Crystal	Space group	System	Functional	Remark	Result	expt.
Sr3Ti2SnO9	P4/mmm	-2.4% uniaxial strain along [001]	DFT (PBEsol)	-	length of lattice vector a 3.982 Å; lattice constant c 11.55 Å; mass density 5.632 g cm⁻³; average nearest-neighbor distance 2.103 Å; d_min(O–first shell) 1.877 Å; first-shell O bond distance (max.) 2.012 Å	-
Mg4H7F	Amm2	-0.5% uniaxial strain along [010]	DFT (PBEsol)	-	min. optical phonon freq. at Γ (imag. as negative) 126.1 cm^-1; average high-frequency dielectric constant 3.657; static refractive index n(0) averaged over directions 1.912	-
trigonal GeSSe	#156	-	PBE+D3(BJ)	-	mean density of states in a window of roughly ±0.2 eV centred on E_F 0.213 states/eV per atom	-
tetragonal BaSrTi₂O₆	#99	-	hybrid DFT (HSE06)	-	calculated bandgap energy 3.25 eV	BaSrTi2O6 (alloy, Pm-3m): band gap = 3.46 eV (film, optical absorption edge)
monoclinic YScTa₂O₈	#5	-	DFT (r2SCAN)	-	calculated bandgap energy 4.32 eV	-
bridgmanite (MgSiO₃)	-	at 2.5 GPa	HSE06@PBE	-	calculated minimum vertical band gap 8.217 eV	MgSiO3 (enstatite, Pbca) at ambient pressure: band gap = 8.8 eV (300 K, normal-incidence specular reflectance)
trigonal Sn₅SiGe₆	#157	-	PW91	-	calculated bandgap energy 0.00 eV	-
C	Fd-3m	-	PET-MAD-S 1.6 (machine-learned potential)	-	volume 5.6 Å³ per atom	volume = 5.67 Å³/atom (293 K, diffraction)
cubic Ba₃GeTe₄	#221	-	DFT (r2SCAN)	doubtful: it includes the strain energy of another functional's geometry	formation energy -1.39 eV atom⁻¹	-
orthorhombic FeCoSi	#62	-	DFT (PBE)	-	length of lattice vector a 4.874 Å; b-axis length 3.783 Å; lattice constant c 7.143 Å	a = 4.942, b = 3.776, c = 7.172 Å (powder, Guinier X-ray diffraction, on the paper's own axes)
rhombohedral Sc₄YN₅	#166	-	DFT (LDA)	-	formation energy -2.33 eV atom⁻¹	-
A-type Y₂O₃	#164	at 5 GPa	SevenNet-0 (machine-learned potential)	-	volume 13.4 Å³ per atom	Y2O3 (Ia-3) at ambient pressure: volume = 14.87 Å³/atom (diffraction)